According to r2SCAN, Ti$_6$AlSiC$_4$ [P$\bar{6}$m2, hexagonal] has a density of states N(E) averaged over approximately E$_F$ ± 0.4 eV of 0.298 states/eV per atom.
At the PBE+D3(BJ) level, Al$_2$NP(11$\bar{2}$0) [R3m, rhombohedral] (5.2 Å film) (remark: doubtful: it includes the strain energy of another functional's geometry) shows a surface energy γ of 1.07 J/m².
According to LDA, a neutral missing bromine atom in matlockite-type bismuth oxybromide (24-atom cell, from the pure elements) has a defect formation energy of 3.21 eV.
According to revPBE+D3, a sheet of tetradymite-type Sb$_2$SeTe$_2$ (3 layers) has a CBM depth below vacuum of 4.31 eV.
At the r2SCAN level, a platinum-on-palladium substitution in CsCl-type LiPd [Pm$\bar{3}$m, cubic] (1 in 16) shows a density of states N(E) averaged over approximately E$_F$ ± 0.4 eV of 0.306 states/eV per atom.
According to MACE-MPA-0 (machine-learned potential), Hf$_3$SnGe$_2$Si$_2$O$_{16}$ [P1, triclinic] has a modulus of rigidity (Hill average) of 13.20 GPa, an E$_{Hill}$ of 30.21 GPa and a maximum zone-centre vibrational frequency of the computational cell of 973.3 cm-1.
According to LDA, CoMg$_4$O$_5$ (cobalt magnesium oxide) [Immm, orthorhombic] has a magnetic moment per atom of 0.30 μ_B/atom.
At the MACE-MPA-0 (machine-learned potential) level, Zr3NbMoWN6 [Cm] shows a transverse acoustic velocity v$_T$ in polycrystalline form of 3.469 km s⁻¹ and a Debye temperature from elastic constants of 512.2 K.
According to PBE, a (10-10) film of molybdenum phosphide (about 14 Å thick) has a density of states N(E) averaged over approximately E$_F$ ± 0.2 eV of 0.529 states/eV per atom.
At the RPBE+D3 level, R8 tin(11$\bar{2}$0) [R$\bar{3}$, rhombohedral] (18.3 Å film, hydrogen-capped) shows a density of states N(E) averaged over approximately E$_F$ ± 0.2 eV of 0.069 states/eV per atom.
At the rev-vdW-DF2 level, a sheet of Ge$_2$SSe [Pmc2$_1$, orthorhombic] (2 layers) shows a CBM depth below vacuum of 3.71 eV.
At the PBEsol level, a zinc-on-gallium substitution (next to 1 As and 3 Sb) in Ga$_5$P$_2$AsSb$_2$ [R3m, rhombohedral] (6.67% Zn) shows a unit cell dimension a of 4.038 angstrom, a unit-cell parameter c of 50.29 angstrom, an average of the 4 shortest interatomic distances from the doping site of 2.504 angstrom and a relative change in volume per atom of -0.825 %.
According to HSE06, the (100) surface of ZrTiO4 [Pmma] (7.8 Å film) has an E$_{vac}$ − E$_{VBM}$ of 7.72 eV.
According to LAK, the Sc-Ta-Pt-Ga compound ScTaPt$_2$Ga$_2$ [Pmc2$_1$, orthorhombic] has a density of states N(E) averaged over approximately E$_F$ ± 0.4 eV of 0.577 states/eV per atom.
According to r2SCAN, Ba substituting for Th in ThAu [Cmcm] (1 in 12) has a substitutional energy of 0.58 eV.
At the HSE06 level, a sheet of antimony telluride [R$\bar{3}$m, rhombohedral] (1 layer) shows a CBM depth below vacuum of 4.06 eV.
At the PBEsol level, CrB-type strontium monosilicide(001) [Cmcm, orthorhombic] (12.2 Å film) (remark: doubtful) shows a density of states N(E) averaged over approximately E$_F$ ± 0.2 eV of 0.252 states/eV per atom.
According to PBE, a manganese-on-cobalt substitution in CoNiSi$_4$ (cobalt nickel silicide) [R$\bar{3}$m, rhombohedral] (1 in 4) (remark: doubtful: it includes the strain energy of another functional's geometry) has a substitutional energy of 1.13 eV.
At the AM05 level, Ba$_2$ZrTiO$_6$ (barium zirconium titanium oxide) [P4mm, tetragonal] shows a calculated energy gap of 2.43 eV. Experiment gives Ba2ZrTiO6 (alloy, Pm-3m) a band gap of 3.3 eV (diffuse reflectance).
According to HSE06@PBE, zinc oxide(110) [F$\bar{4}$3m, cubic] (9.8 Å film) has a CBM depth below vacuum of 4.81 eV. Experiment gives ZnO (P63mc) an electron affinity of 4.5 eV.
According to PBEsol, FeSi-type manganese monosilicide(001) (9.0 Å film) has a work function Φ of 4.34 eV.
According to r2SCAN, the (010) surface of TiTaSi$_4$ (titanium tantalum silicide) [Amm2, orthorhombic] (7.1 Å film) has a mean distance to the closest neighbouring atom of 2.459 angstrom, a vertical distance between the film's topmost and bottommost nuclei of 5.894 angstrom and a minimum distance between any two atoms of 2.331 angstrom.
According to HSE06+D3(BJ), Al$_3$PAsSb(11$\bar{2}$0) [P3m1, trigonal] (8.2 Å film) has a calculated energy gap of 1.55 eV.
At the PBE level, Bi$_3$SbPO$_4$Cl [Cm, monoclinic] (remark: doubtful: the cell and its end members may not have kept one structure) shows an enthalpy of mixing ΔH$_{mix}$ from the C2/m end members Bi$_4$PO$_4$Cl and Sb$_4$PO$_4$Cl of -27.04 meV/atom.
According to LDA, the (010) surface of WIrO$_4$ (tungsten iridium oxide) [Cmmm, orthorhombic] (6.6 Å film) has a density of states N(E) averaged over approximately E$_F$ ± 0.2 eV of 0.796 states/eV per atom.
According to revPBE, the (010) surface of α-SnS [Pnma] (4.0 Å film) (remark: doubtful: it includes the strain energy of another functional's geometry) has a surface energy γ of 0.14 J/m².
At the WC level, a vanadium-on-titanium substitution (site 1 of 2) in HfTi$_3$O$_8$ (hafnium titanium oxide) [Cmmm, orthorhombic] (1 in 6) shows a substitutional energy of 2.39 eV.
According to PBEsol, Ge substituting for As in B2AlAsSb2 [P3m1] (1 in 4) has a unit cell dimension a of 3.769 angstrom, a unit-cell parameter c of 9.513 angstrom, a ⟨d$_{NN}$⟩ at the dopant site of 2.051 angstrom and a relative change in volume per atom of -0.170 %.
At the PBEsol level, a neutral B vacancy (site 3 of 3) in Al2B3N5 [R3m] (40-atom cell, from the pure elements) shows a defect formation energy of 6.99 eV.
According to PBE+D3(BJ), ZnCdO2 [P4/mmm] has a density of states N(E) averaged over approximately E$_F$ ± 0.4 eV of 0.040 states/eV per atom.
At the MACE-MPA-0 (machine-learned potential) level, rock-salt rubidium chloride shows a volume of 37.0 Å³ per atom. Experiment gives RbCl (Fm-3m) a volume of 35.63 Å³/atom (diffraction).
At the PBE level, the neutral boron interstitial in Ni-In compound Ni$_2$In$_3$ [P$\bar{3}$m1, trigonal] (30-atom cell, In-rich) shows a defect formation energy of 2.47 eV.